Computed values

[MACE-MPA-0 (machine-learned potential)] HfTa3N4 (space group P-6m2): volume per atom = 10.9 Å^3/atom
[optB88-vdW] B27 titanium monosilicide, -2.25% biaxial strain in the (001) plane: calculated energy band gap = 0.00 eV [observed: unstrained TiSi (Pnma): band gap 0 eV (metallic, no gap)]
[DFT-PBE] ordered Zr0.25Ti0.75O2 (space group P2/m), +3% biaxial strain in the (100) plane: direction-averaged hole mass m_h (harmonic mean) = 2.520 m_e, E_strain = 18.53 meV/atom, half-trace of the in-plane stress tensor (compression negative) = 8.930 GPa
[DFT-PBEsol] Ti4CN (space group I-4m2): volume per atom = 12.7 Å^3/atom
[B3LYP] TiZrO4 (space group P-4m2), at 3 GPa: calculated E_g (direct) = 4.289 eV [observed: TiZrO4 (alloy, Pbcn) at ambient pressure: band gap 3.65 eV (diffuse reflectance at room temperature)]
[DFT-PBE] BaCd2Sb2 (space group P-3m1): lattice parameter a = 4.872 Å, lattice constant c = 8.156 Å, density ρ = 6.000 g/cc, average nearest-neighbor distance = 3.057 Å [observed: a = 4.77, c = 8.08 Å (single crystal, single-crystal X-ray diffraction)]
[DFT-PBEsol] Fe9NiPd2 (space group P4/mmm): density ρ = 8.876 g/cc, average nearest-neighbor distance = 2.493 Å, lattice parameter a = 3.946 Å, lattice constant c = 9.300 Å, average of the 12 shortest interatomic distances from the Ni site = 2.563 Å
[DFT-PBEsol] InGaAs2 (space group Cm), +2.4% uniaxial strain along [010]: lattice parameter a = 13.74 Å, b = 4.248 Å, lattice constant c = 11.63 Å, density ρ = 5.417 g/cc, average nearest-neighbor distance = 2.501 Å, distance from arsenic to the closest atom in its first coordination shell = 2.438 Å
[DFT-PBEsol] AlNb3 (space group Fm-3m): G_H = 7.23 GPa, Hill-averaged Young's modulus = 21.40 GPa, C11 = 171.2 GPa, C12 = 170.3 GPa, C44 = 21.95 GPa, ν_VRH = 0.479
[MACE-MPA-0 (machine-learned potential)] HfZr2NbO8 (space group I-4) (remark: without LO-TO splitting): highest optical phonon frequency at Γ = 651 1/cm
[DFT-PBEsol] lanthanum dialuminide (space group Fd-3m), on the lattice of ScAl2: calculated energy band gap = 0.00 eV
[DFT-PBEsol] Zn3SeTe2 (space group I-4m2): direction-averaged hole mass m_h (harmonic mean) = 0.184 m_e, G_H = 25.09 GPa, Hill-averaged Young's modulus = 65.27 GPa, C11 = 95.41 GPa, C12 = 26.19 GPa
[DFT-PBE] β-cristobalite silicon(IV) oxide (space group Fd-3m), +1.2% uniaxial strain along [111]: E_strain = 1.455 meV/atom, stress along the uniaxial loading direction (positive for tension) = 2.452 GPa
[DFT-PBE] InAlPSb (space group P3m1), -1% biaxial strain in the (11-20) plane: lattice parameter a = 4.231 Å, lattice constant c = 7.067 Å, density ρ = 4.427 g/cc, average nearest-neighbor distance = 2.565 Å, distance from aluminum to the closest atom in its first coordination shell = 2.511 Å, maximum distance from Al to its first-shell neighbors = 2.671 Å
[DFT-PBE] CoBC (space group P-6m2), at 6 GPa: volume change = -2.772 %
[revPBE] Zn3S2Se (space group Imm2), -2% biaxial strain in the (010) plane: volume per atom = 21.3 Å^3/atom
[MACE-MPA-0 (machine-learned potential)] InGaAl2S6 (space group P-3m1): C44 = 39.38 GPa, ν_VRH = 0.337, speed of sound (longitudinal, polycrystalline) = 6.045 km/s, transverse sound velocity v_t of the polycrystalline aggregate = 2.994 km/s, θ_D from elastic constants = 367.8 K
[DFT-r2SCAN] W3MoO12 (space group Cm), +1.2% uniaxial strain along [100]: calculated energy band gap = 1.64 eV
[SevenNet-0 (machine-learned potential)] KCuVN2 (space group P-4m2), -1.5% biaxial strain in the (001) plane: E_strain = 3.175 meV/atom, half-trace of the in-plane stress tensor (compression negative) = -2.335 GPa
[DFT-PBE] tetragonal SrHfO3 (space group I4/mcm), +1.5% uniaxial strain along [100]: volume per atom = 14.0 Å^3/atom
[PET-OMat-S (machine-learned potential)] TiW (space group Cmmm), +1% biaxial strain in the (001) plane: volume per atom = 16.3 Å^3/atom
[PET-OMat-S (machine-learned potential)] HfZr4C2N3 (space group R-3m): lowest optical phonon frequency at Γ (imaginary shown as negative) = 84.74 1/cm
[DFT-PBE] Cd4Hg2SSe5 (space group P3m1), -0.8% biaxial strain in the (11-20) plane: volume per atom = 29.2 Å^3/atom
[PBE+D3(BJ)] SnSSe (space group P2_1/m), +0.8% biaxial strain in the (100) plane: calculated energy band gap = 0.63 eV [observed: SnSSe (alloy, P-3m1): band gap 1.59 eV (nanostructure, diffuse reflectance)]